r2SCAN meta-GGA gives InAgLa4 [#11] a V/N of 32.1 Å^3/atom.

r2SCAN meta-GGA predicts that Ga2Pd9Nb [#123] has a V/N of 14.9 Å^3/atom.

r2SCAN meta-GGA gives NiTi3 [#223] a V/N of 14.9 Å^3/atom.

r2SCAN meta-GGA gives Al3La2Ge2 [#12] a V/N of 22.4 Å^3/atom.

r2SCAN meta-GGA gives InCa3 [#194] a V/N of 34.1 Å^3/atom.

r2SCAN+rVV10 gives MnCuTe3 [#2] a V/N of 26.0 Å^3/atom.

r2SCAN meta-GGA predicts that Cs2RbPaF8 [I-4m2] has a V/N of 21.4 Å^3/atom.

r2SCAN+rVV10 gives Nb3SeCl7 [#156] a V/N of 22.9 Å^3/atom.

r2SCAN meta-GGA gives CrMg2SrN4 [#31] a V/N of 13.6 Å^3/atom.

r2SCAN meta-GGA predicts that Al4AuPd3Ca2 [#115] has a V/N of 19.3 Å^3/atom.

r2SCAN meta-GGA predicts that Ag5SeO6 [#12] has a V/N of 13.0 Å^3/atom.

r2SCAN+rVV10 gives Ga2Hg3I2 [#10] a V/N of 31.6 Å^3/atom.

r2SCAN+rVV10 predicts that Hg2PbTl2Se4 [#12] has a V/N of 28.7 Å^3/atom.

r2SCAN+U predicts that MnFe5(PO4)6 [P1] has a V/N of 11.9 Å^3/atom.

r2SCAN+U gives CoNi2AgF8 [#65] a V/N of 12.1 Å^3/atom.

r2SCAN+U predicts that FeK2GeO4 [#82] has a V/N of 15.2 Å^3/atom.

r2SCAN+rVV10 predicts that ZnCaKBr5 [#15] has a V/N of 32.8 Å^3/atom.

r2SCAN+U predicts that UCs3I6 [#84] has a V/N of 50.4 Å^3/atom.

r2SCAN meta-GGA gives LiMgPdSn-type GaCoFeCr a V/N of 12.0 Å^3/atom.

r2SCAN meta-GGA gives Pd2NbMg [#123] a V/N of 15.8 Å^3/atom.

r2SCAN+rVV10 gives Ba2SnTe3 [P-3m1] a V/N of 39.4 Å^3/atom.

r2SCAN+U gives melilite-type CoSr2Ge2O7 a V/N of 14.9 Å^3/atom. In the lab, it shows a volume of 14.81 Å³/atom (diffraction).

r2SCAN+rVV10 predicts that AuLa3O [#62] has a V/N of 25.1 Å^3/atom.

r2SCAN meta-GGA gives RuCrCuO6 [#163] a V/N of 9.9 Å^3/atom.